* Ir6Hf3Mg2Li in Immm, orthorhombic: r2SCAN+rVV10 enthalpy of formation -0.82 eV per atom
* MoGeP in P4/nmm, tetragonal: r²SCAN lowest optical phonon frequency at Γ (imaginary shown as negative) 133.3 cm^-1
* L21 SnCo2Sc, at 10 GPa: HISS (remark: doubtful) V/N 15.1 Å3/atom; vs experimental value: SnCo2Sc (Fm-3m) at ambient pressure: volume 14.81 Å³/atom (diffraction)
* stannite-type InMn2CuSe4, (001) plane strained biaxially by -0.75%: HSE (remark: without LO-TO splitting) top zone-centre optical mode 224 cm^-1